Computed values

Cs₅GdO₄ in P2₁/m, O self-interstitial / r²SCAN / binding energy of one added O atom: 0.85 eV / volume that one added O atom takes up: 10.5 Å³ / change of the cell's net moment with one O atom added: 0.00 μB
crystal of GaSb with zinc doping of 10^19.9 per cm³, thermally annealed at 400 °C following 700 °C growth at anion share 0.65 under hydrogen at 10^−1 bar / VASP (PBEsol with hybrid band edges) / log10 of the holes per cm³: 19.90 / acceptor level: 0.0107 eV / log10 of the solubility per cm³: 20.38 / supersaturation: -0.277 eV
Rh₂FeSn in Fm3̄m / r²SCAN / net magnetic moment: 0.00 μB/atom; vs experiment: Rh2FeSn (phase not stated): saturation moment per atom = 0.925 μB (4 K, in 66 kOe)
Dy3Y2Pd2Pb in C2/m / r²SCAN / density: 8.60 g/cm³ / energy above competing phases: 112 meV/atom / states at Fermi level: 0.83 per eV per atom
MgGa2Se4 in I-4, (100) surface / band alignment in G0W0 (on r2SCAN's bands) / ionisation energy by G0W0: 7.93 eV / electron affinity by G0W0: 4.44 eV
Ni₃Cu₂Be₅Ga₂ in I4mm / r²SCAN / largest atomic moment: 0.09 μB / magnetisation: 0.01 T / size of the spin polarisation at Fermi level: 5 %
MoSe₂ (dopant: Nb, doping density: 10^20.7/cm³, growth: 900 °C at anion share 0.65) / VASP (PBEsol) / log10 of the holes per cm³: 20.70 / log10 of the solubility per cm³: 21.04 / supersaturation: -0.224 eV
LaZn2 in Fd-3m / LDA / formation energy: -0.32 eV/atom; vs experiment: LaZn2 (Imma): formation enthalpy = -101 kJ/mol (give or take 0.061, at 298 K, by solution calorimetry in tin)
SnSe (dopant: Na, doping density: 10^18.93/cm³, growth: 345 °C at anion share 1) / our DFT code (r2SCAN) (remark: an upper limit) / log10 of the compensating charge per cm³: 12
U₂SbAs₃ in P4̄m2, (001) face / RPBE / adsorption energy of H by RPBE: 0.26 eV / adsorption energy of CO by RPBE: -0.54 eV / adsorption energy of H less that of CO by RPBE: 0.80 eV
cubic Laves phase SrIr₂ / PBE / density: 13.50 g/cm³ / cohesive energy: 5.68 eV/atom / states at Fermi level: 1.25 per eV per atom
Mg MOF-74 with Ni on 1 of six sites and H on its rings / our DFT code (PBE-D4) / binding of PH3: 96.8 kJ/mol / density: 0.947 g/cm³ / largest sphere that fits: 11.4 Å / largest sphere that passes: 11 Å
NiRhGaGe in R3 / r²SCAN / net magnetic moment: 0.00 μB/atom
ZnSc₂Al₂O₇ in R3m / r²SCAN / computed least direct gap: 4.00 eV
LaIrSi2 in Cmcm, (001) surface / learned potential, on a structure that it relaxed and DFT didn't / adsorption energy of H by a learned potential, which relaxed the structure: -0.59 eV / adsorption energy of CH3 by a learned potential, which relaxed the structure: 0.08 eV / adsorption energy of H less that of CH3 by a learned potential, which relaxed the structure: -0.67 eV
FeSi2 in Fm-3m / r²SCAN / largest atomic moment: 0.93 μB / magnetisation: 0.00 T / size of the spin polarisation at Fermi level: 0.0 % / lead of parallel spins over the best other order: -14 meV per magnetic atom
zinc-doped GaAs containing 42 mol% GaP, with a dopant concentration of 10^19.3 cm⁻³, after growth in 10^−1 bar of hydrogen at 1000 °C and anion share 0.6 followed by annealing at 475 °C / HSE (33% exact exchange) with charged-cell correction / acceptor level: 0.0336 eV
CuI-based alloy (CuBr fraction: 10%, dopant: S, doping level: 10^18/cm³, growth temp.: 180 °C, anion share: 1) / VASP (PBEsol with hybrid band edges) / log10 of the holes per cm³: 18.78 / acceptor level: 0.354 eV / log10 of the compensating charge per cm³: 17.72 / log10 of the solubility per cm³: 17.51 / supersaturation: 0.0223 eV
Y₃SnC in Pm3̄m / r2SCAN+rVV10 / volume: 23.1 Å³/atom
BaNi₂B₂ in I4/mmm / r²SCAN / density: 6.07 g/cm³ / energy above competing phases: 123 meV/atom / cohesive energy: 4.95 eV/atom / states at Fermi level: 0.66 per eV per atom
CuGaSe₂:Zn (40% CuGaS₂, [Zn] = 10^20.7 cm⁻³, growth temperature 950 °C, anion share 1, Cu share 1) / VASP (PBEsol) (remark: in holes, at the solubility limit) / log10 of the doping limit per cm³: 21.06
CsW2P2 in I4/mmm / PBE / volume: 23.5 Å³/atom
Li₃Mg₂SbTe₂ in I4̄m2 / evGW0 / computed band gap: 3.34 eV
ScV₂Al₂₀ in Fd3̄m / r²SCAN / density: 3.10 g/cm³ / energy above competing phases: 17 meV/atom / cohesive energy: 3.89 eV/atom / states at Fermi level: 0.33 per eV per atom
PbInI₃ in Cmcm, Te-for-I substitution / the study of a defect (r2SCAN, against HSE06's band edges) / defect's formation energy in mid-gap, under the growth that favours it: 0.68 eV / peak energy of the acceptor's emission: 0.78 eV / defect's classical barrier to capture: 0.19 eV
SiH₂Cl₂ (200 °C) / B3LYP-D3(BJ) / saddle energy on oxide: 0.45 eV / reaction energy on oxide: -0.41 eV
SrCd2Br6 in R-3, (0001) surface, against: CdTe / r2SCAN+rVV10 / semilocal ionisation energy: 7.59 eV / semilocal electron affinity: 4.02 eV
Np₂Cu₄As₅ in I4/mmm / r²SCAN / volume: 18.1 Å³/atom
LiY₃Br₂ in P3̄m1 / r²SCAN / largest atomic moment: 0.28 μB / magnetisation: 0.05 T / size of the spin polarisation at Fermi level: 43 % / lead of parallel spins over the best other order: 49 meV per magnetic atom
Ba₂BiSb₂ in Immm / PBE / net magnetic moment: 0.00 μB/atom
Na₄MgGe₂Se₆ in C2, neutral vacant Ge site / r2SCAN+rVV10 / change of the net moment by a vacancy: 0.00 μB
NbC on nitride planes Al·Al·Al·Al·Al·Al·Al·Al·Al·Al·Al·Al·Al·Al on GaN at −2% strain, In in channel plane 5 / our DFT code (PBE) (remark: planes in order from the GaN) / sheet density: 23.4 10¹²/cm² / mean barrier height: 2.05 eV / least buckling of a nitride plane: 0.60 Å / depth of the electron gas: 10.3 Å / subband splitting: 0.949 eV